According to GGA-PBEsol, CsCaP (P4/nmm) has a computed bandgap of 1.54 eV.
At the r²SCAN level, BaPbLu4O8 (Amm2) (ε_biax = +1.5% in the (001) plane) shows a mean clamped-ion dielectric constant of 4.521 and a direction-averaged n(0) of 2.126.
According to DFT-LDA, PtGeTe (Pmn21) has an electronic density of states near the Fermi level (within about 0.2 eV) of 0.179 states/eV per atom.
According to GGA-PBEsol, TiTa3Si2 (Fmm2) has a room-temperature resistivity of 32.5 μΩ cm.
According to GGA-PBEsol, Zr4CdGa (I422) has an electronic density of states near the Fermi level (within about 0.4 eV) of 1.102 states/eV per atom and a highest Gamma-point phonon wavenumber of the calculated cell of 262.4 cm^-1.
At the HSE level, MgGeSe2 (P-3m1) shows a V/N of 21.8 Å3/atom.
At the GGA-PBEsol level, LuNi4Ga (F-43m) shows a bulk modulus B of 165 GPa.
According to SevenNet-0 (machine-learned potential), SnSi3 (Cm) has a V/N of 23.4 Å3/atom.
According to DFT-LDA, SrMgHgN2 (I4mm) has a formation energy of -0.42 eV per atom.
At the r²SCAN level, BaB2GeO6 (R-3) (uniaxial ε_[0001] = +1.5%, ε_⊥ = 0) shows an E(ε) − E(0) of 0.961 meV per atom and a uniaxial stress (+ tensile, − compressive) of 1.760 GPa.
According to BEEF-vdW, ZrAl2Ga (P4/mmm) has a computed bandgap of 0.00 eV.
At the GGA-PBEsol level, CaHg (Cmcm) shows a minimum optical phonon frequency ω_min at the Γ point (imaginary modes negative) of 50.67 cm^-1.
According to r²SCAN, Nb4W (I4/m) (ε_biax = +1.5% in the (001) plane) has an electronic density of states near the Fermi level (within about 0.2 eV) of 1.136 states/eV per atom, an E(ε) − E(0) of 5.091 meV per atom and an avg. in-plane stress (+ = tension) of 2.795 GPa.
At the r²SCAN level, LiLa2NbO6 (P21/c) (ε_biax = +0.5% in the (001) plane) shows an E(ε) − E(0) of 0.323 meV per atom and an avg. in-plane stress (+ = tension) of 0.794 GPa.
At the PET-OMAD-S (machine-learned potential) level, Ta2Ti (I4/mmm) shows a stiffness matrix element C44 of 21.37 GPa, a ν (Hill average) of 0.425, a longitudinal sound speed in the polycrystalline material of 3.662 km/s, a transverse acoustic velocity v_T in polycrystalline form of 1.321 km/s and a θ_D from the mean sound velocity of 173.1 K.
Measurements on TaIrGe (F-43m) find a band gap of 1.64 eV (cubic half-Heusler (LiAlSi-type), ceramic, 300 K, UV-vis diffuse reflectance). According to B3PW91, TaIrGe (F-43m) has a computed bandgap of 2.05 eV.
At the BLYP level, RbBa2TaO5 (Immm) shows a computed bandgap of 3.45 eV.
According to r²SCAN, CoPb2I6 (C2/m) has a computed bandgap of 1.00 eV.
According to HSE, ordered Sr0.25Ca0.75S (P4/mmm) has a stiffness matrix element C13 of 23.01 GPa, a stiffness matrix element C33 of 126.7 GPa, a stiffness matrix element C44 of 32.97 GPa, a ν (Hill average) of 0.221, a longitudinal sound speed in the polycrystalline material of 6.187 km/s and a transverse acoustic velocity v_T in polycrystalline form of 3.705 km/s.
According to PET-MAD-S 1.6 (machine-learned potential), Rh7Al (Fm-3m) has a longitudinal sound speed in the polycrystalline material of 6.042 km/s, a transverse acoustic velocity v_T in polycrystalline form of 3.434 km/s and a θ_D from the mean sound velocity of 475.9 K.
At the GGA-PBEsol level, CsSnSe3 (P-1) shows a V/N of 34.7 Å3/atom.
According to PET-OMAD-S (machine-learned potential), HfZrTa2Se8 (C2/m) (remark: doubtful: it includes the strain energy of another functional's geometry) has a mixing energy relative to HfTaSe4 and ZrTaSe4 in the P-3m1 structure of 0.305 meV per atom.
At the PET-OMat-S (machine-learned potential) level, Na2ZnGeTe4 (I-4) shows a Hill-averaged shear modulus G_H of 6.68 GPa, a Hill-averaged Young's modulus of 18.05 GPa, a stiffness matrix element C11 of 42.97 GPa, a stiffness matrix element C12 of 15.57 GPa, a stiffness matrix element C13 of 17.85 GPa and a stiffness matrix element C33 of 17.27 GPa.
At the r²SCAN level, ordered Mo0.75W0.25C (Cm) shows a bulk modulus B of 188 GPa.